First-principles data

In3Lu (space group Pm-3m) / PBE+SOC (remark: doubtful) / avg. Fermi velocity v_F 7.029 10⁵ m/s
Al2NP (space group P-4m2) / r2SCAN+SOC / average DOS within approximately ±0.2 eV of the Fermi level 0.057 states/eV per atom
Fe3Sn (space group P6_3/mmc), ↑↓↑↓ spin stacking of (0001) planes / PW91 / net spin moment 0.00 μB per atom [lab value: Fe3Sn (P63/mmc): net moment = 1.7 μB/atom (at 2 K, by SQUID magnetometry, on a single crystal)]
AuC6 (space group P6/mmm), under 12 GPa pressure / PBE / average DOS within approximately ±0.2 eV of the Fermi level 0.136 states/eV per atom
Pb2ZrSnO6 (space group Pmm2), +3.6% biaxial strain in the (010) plane, other dimensions held / PBEsol / mean distance to the closest neighbouring atom 2.141 angstrom / shortest center-to-vertex distance in the Zr coordination polyhedron 1.968 angstrom / longest Zr bond length in the first coordination shell 2.376 angstrom
HfO6Pb2Ti (space group Amm2) / r²SCAN / V/N 13.5 Å³/atom
CNTi2 (space group P4/mmm) / PBEsol / V/N 9.6 Å³/atom
BaHg (space group Pm-3m) / PBE / bulk modulus B_0 23 GPa
CoMg4Pt4Sn6 (space group R3m) / PBE / highest spin moment of any atom 0.010 μB
SSeZn2 (space group P3m1) / GW (G0W0 from PBE) / calculated E_g 2.43 eV
face-centered cubic palladium / r²SCAN / average DOS within approximately ±0.2 eV of the Fermi level 2.077 states/eV per atom / avg. Fermi velocity v_F 2.878 10⁵ m/s / G_Hill 42.58 GPa / polycrystalline Young's modulus (Hill) 118.7 GPa / C11 216.8 GPa / C12 170.0 GPa [lab value: shear modulus = 43 GPa (polycrystal, coarse-grained, fully dense), Young's modulus = 121 GPa (fcc, 293 K, dynamic), C11 = 234.1 GPa (0 K, low-temperature limit), C12 = 176 GPa (cubic, single crystal, 298 K, adiabatic)]
FeTe, sheet / PBE / mean distance to the closest neighbouring atom 2.570 angstrom / z_max − z_min of the atomic positions 3.669 angstrom / cell length a 3.623 angstrom / mean distance between the iron site and the 8 closest atoms 2.570 angstrom
dhcp aluminium, +3% equibiaxial strain in (0001) / PBEsol / cell length a 2.922 angstrom / unit-cell parameter c 9.060 angstrom / D_calc 2.676 g/cm³ / mean distance to the closest neighbouring atom 2.824 angstrom / shortest center-to-vertex distance in the Al coordination polyhedron 2.824 angstrom / longest Al bond length in the first coordination shell 2.922 angstrom [lab value: unstrained Al (Fm-3m): density = 2.699 g/cm³ (99.996% Al)]
Cd3S2Se2Zn (space group Pm), uniaxial strain ∥ [010]: -1.5% / Stillinger-Weber (force field) / V/N 24.7 Å³/atom
Pb2SSe, sheet / r²SCAN / electron affinity χ 2.72 eV
S6Se2SnW3 (space group Pm) / PBE+D3(BJ) / cell length a 5.867 angstrom / b 3.267 angstrom / unit-cell parameter c 12.14 angstrom / D_calc 7.285 g/cm³ / mean distance to the closest neighbouring atom 2.449 angstrom / ∠(a, c) of the conventional cell 90.23 deg